First-principles data

crystal & symmetry & case & experiment & functional & remark & result \\
\hline
Ti₃AlZn₃LaO₁₂ & R-3 & - & - & r2SCAN & - & total magnetic moment per atom 0.0 μ_B/atom \\
NiAs-type RhTe & - & without spin polarization & RhTe (P63/mmc): volume = 19.51 Å³/atom (diffraction) & r²SCAN+rVV10 & - & volume 20 Å^3/atom \\
Hf₁₂N₁₃ & P-1 & (-131) surface & - & r2SCAN & - & WF 2.1 eV \\
VO2Br & P21/m & - & - & HSE06 & - & computed lowest direct bandgap 2.58 eV; computed band gap with SOC 2.51 eV \\
Ni12P5 & I4/m & interstitial H & - & r2SCAN & in a cell of 17 atoms & binding energy of a single interstitial H atom -0.70 eV; lattice volume expansion due to a single hydrogen interstitial 5.7 Å3 \\
ZrRu4Ga3 & R-3m & - & - & r2SCAN & - & density 10.14 g/cm3; decomposition energy (negative if stable) 10 meV atom⁻¹; atomisation energy per atom 5.41 eV atom⁻¹; total density of states (TDOS) at E_F 0.70 per eV per atom \\
AlCaSiBO₆ & C2 & (001) surface & - & r2SCAN & perhaps lowered by a distortion & surface energy γ 1.6 J m-2 \\
MgB10N10 & P3m1 & - & - & r2SCAN & - & total magnetic moment per atom 0.0 μ_B/atom \\
CaBi2O6 & P-31m & (0001) surface & - & HSE06, as a correction to r²SCAN+rVV10 & - & HSE06-calculated ionization energy (IE) 7.27 eV; HSE06 electron affinity of the most stable surface 4.61 eV \\
monoclinic double perovskite NbScSr₂O₆ & - & - & - & a search for hops corrected in HSE06 (with a learned potential, which alone relaxed some or all structures) & - & E_m (H_i, 3D, HSE06) 0.43 eV \\
Zn12TiS13 & R3 & - & - & HSE06 & the magnetic order is undecided & maximum local magnetic moment 1.45 μ_B; μ_0M_s 0.04 T; E(lowest non-FM order) − E(FM) 0.0 meV per magnetic atom \\
Hf₇SrO₁₅ & P-1 & - & - & r2SCAN & - & bulk modulus K 166 GPa \\